{"formula": "PbBrI", "sg": "R-3m", "case": "ε_biax = -2% in the (0001) plane", "xc": "HSE06+D3", "remark": "without LO-TO splitting", "highest Γ-point phonon frequency [cm-1]": 138}
{"formula": "FeCuN", "sg": "P4/nmm", "case": "at 8 GPa", "xc": "DFT-PBEsol", "remark": "without LO-TO splitting", "highest Γ-point phonon frequency [cm-1]": 541}
{"formula": "LaAgN", "sg": "P4/nmm", "xc": "HISS", "remark": "without LO-TO splitting", "highest Γ-point phonon frequency [cm-1]": 438}
{"formula": "akimotoite (MgSiO3)", "xc": "MACE-MPA-0 (machine-learned potential)", "remark": "without LO-TO splitting", "highest Γ-point phonon frequency [cm-1]": 752, "observed": "highest zone-centre phonon = 802 cm⁻¹ (powder, 293 K, Raman spectroscopy)"}
{"formula": "intermetallic MnIrRhSn", "sg": "Pmmm", "case": "with the lattice vectors of MnCoIrSn", "xc": "DFT-PBEsol", "remark": "without LO-TO splitting", "highest Γ-point phonon frequency [cm-1]": 264}
{"formula": "La2PtPdP2 (lanthanum platinum palladium phosphide)", "sg": "P-6m2", "case": "ε_biax = +2% in the (0001) plane, all other strains zero", "xc": "DFT (r2SCAN)", "remark": "without LO-TO splitting", "highest Γ-point phonon frequency [cm-1]": 238}
{"formula": "GeSb2S2Te2", "sg": "R3m", "case": "+2.4% shear, axes [11-20] and [0001]", "xc": "rVV10", "remark": "without LO-TO splitting", "highest Γ-point phonon frequency [cm-1]": 232}
{"formula": "Cd3ZnS3Te", "sg": "R3m", "xc": "hybrid DFT (HSE06)", "remark": "without LO-TO splitting", "highest Γ-point phonon frequency [cm-1]": 272}